{"formula": "TlGaF4", "sg": "I-4m2", "xc": "revPBE", "orientationally averaged effective hole mass (harmonic average) [m₀]": 1.854}
{"formula": "Ni1 W2", "sg": "Fm3̄m, No. 225", "xc": "RPBE", "electronic density of states near the Fermi level (within about 0.2 eV) [states/eV per atom]": 1.326}
{"formula": "Cl1 Cs1 F1 H1", "sg": "Ima2, No. 46", "case": "-1.5% equibiaxial strain in (010), other strain components zero", "xc": "PBEsol", "avg. NN distance rNN [angstrom]": 1.743, "smallest first-neighbour distance of fluorine [angstrom]": 1.032, "distance from F to its farthest first-shell neighbor [angstrom]": 1.032}
{"formula": "In2GaAs3", "sg": "Cm", "case": "Imm2 order", "xc": "PBEsol+D3(BJ)", "cell volume per atom [Å³/atom]": 26}
{"formula": "MoVS2Se2", "sg": "P-6m2", "case": "+1.5% biaxial strain in the (0001) plane", "xc": "r2SCAN", "magnetization M [Bohr magnetons per atom]": 0.2}
{"formula": "wurtzite cadmium(II) telluride", "case": "-3% equibiaxial strain in (0001), other strain components zero", "xc": "PBE", "calculated minimum direct band gap [eV]": 0.718, "lab value": "CdTe (P63mc): band gap = 1.47 eV (film, UV-Vis absorption)"}
{"formula": "Cu1 In1 O4 Sn1", "sg": "Pmc2₁, No. 26", "xc": "r2SCAN", "formation energy [eV atom⁻¹]": -1.3}
{"formula": "Li2 Nb1 O6 Ta1", "sg": "R3, No. 146", "case": "under 2 GPa pressure", "xc": "LDA", "calculated minimum direct band gap [eV]": 3.555}
{"formula": "As1 Bi1 Ca2 K2", "sg": "P4mm, No. 99", "case": "at the lattice parameters of K₂Ca₂AsSb", "xc": "PBE", "calculated energy gap [eV]": 1.0}
{"formula": "CaMgGe", "sg": "F-43m", "case": "-1% biaxial strain in the (111) plane", "xc": "GW (G₀W₀@PBE)", "calculated energy gap [eV]": 1.1}
{"formula": "Al1 B2 N3", "sg": "P6̄m2, No. 187", "xc": "PBEsol+D3(BJ)", "cell volume per atom [Å³/atom]": 10}
{"formula": "rhombohedral germanium(II) selenide", "sg": "R3m, No. 160", "xc": "GW (G₀W₀@PBE)", "calculated energy gap [eV]": 0.5, "lab value": "GeSe (orthorhombic, Pnma): band gap = 1.14 eV (single crystal)"}
{"formula": "Mg1 O3 Zn2", "sg": "P3m1, No. 156", "case": "P3m1 ordering, 17% unlike pairs", "xc": "PBE", "calculated minimum direct band gap [eV]": 1.248, "lab value": "Mg1 O3 Zn2 (alloy, P63mc): band gap = 3.99 eV (film, optical transmission)"}
{"formula": "Mo1 Se4 W1", "sg": "Pmma, No. 51", "case": "(001) biaxial strain, ε = +0.5%", "xc": "PBE+D3(BJ)", "remark": "without LO-TO splitting", "highest Γ-point phonon frequency [1/cm]": 338}
{"formula": "selenious anhydride (SeO₂)", "sg": "Pmc2₁, No. 26", "case": "(001) biaxial strain, ε = +1%", "xc": "PBE+D3(BJ)", "calculated minimum direct band gap [eV]": 3.617}
{"formula": "F2 H1 Sc1", "sg": "P4/mmm, No. 123", "xc": "LDA", "remark": "without LO-TO splitting", "highest Γ-point phonon frequency [1/cm]": 1483}
{"formula": "Al1 Cu1 Ti2", "sg": "P4mm, No. 99", "xc": "PET-OMat-S (machine-learned potential)", "stiffness matrix element C44 [GPa]": 93.51, "Poisson's ratio (Hill)": 0.294, "polycrystalline longitudinal sound velocity [km/s]": 6.117, "isotropic aggregate VS [km/s]": 3.304, "Debye temperature derived from elastic moduli [K]": 441.8}
{"formula": "Bi2 Ge1 Sn1 Te5", "sg": "P1, No. 1", "case": "P1 ordering, 44% unlike pairs", "xc": "SCAN", "remark": "doubtful", "calculated energy gap [eV]": 0.0}
{"formula": "zinc blende ZnS", "xc": "MS2", "cell volume per atom [Å³/atom]": 20, "lab value": "volume = 19.78 Å³/atom (diffraction)"}
{"formula": "Ga", "sg": "R-3m", "xc": "PET-MAD-S 1.6 (machine-learned potential)", "cell volume per atom [Å³/atom]": 21, "lab value": "Ga (Cmcm): volume = 18.68 Å³/atom (257 K, diffraction)"}
{"formula": "Hf2 O8 Si1 Sn1", "sg": "I4̄m2, No. 119", "xc": "PBEsol", "formation energy [eV atom⁻¹]": -2.8}
{"formula": "Rh1 Ru3", "sg": "P6̄m2, No. 187", "xc": "MACE-MPA-0 (machine-learned potential)", "cell volume per atom [Å³/atom]": 14}
{"formula": "N8 Pb1 Si5", "sg": "R3̄m, No. 166", "xc": "PET-OMat-S (machine-learned potential)", "stiffness matrix element C44 [GPa]": 177.1}
{"formula": "I1 Lu1 Rb1 Sb1", "sg": "R3m, No. 160", "case": "under 4 GPa pressure", "xc": "PBE", "CBM effective mass [m₀]": 0.56}